Calculated properties

Compound	Space group	Functional	Computed bandgap [eV]	measured
K3AuSe2	R-3c	HSE06	3.14	-
PdSi₂O₆	#12	r2SCAN+rVV10	1.46	-
potassium vanadium oxide (K₄V₂O₇)	#12	HSE06	5.07	-
alpha-MgH₂	#136	DD-r2SCANH	6.16	-
bismuth scandium hafnium sulfide (Bi₂Sc₂Hf₃S₁₂)	#1	HSE06	2.04	-
palladium tin antimonide (Pd₃Sn₇Sb₂)	#156	PBE	0.00	-
zircon-type ZrSiO₄	-	HSE06	6.49	band gap 7.1 eV (estimate from synchrotron-excited luminescence spectra)
alpha-TiAu	-	r2SCAN	0.00	-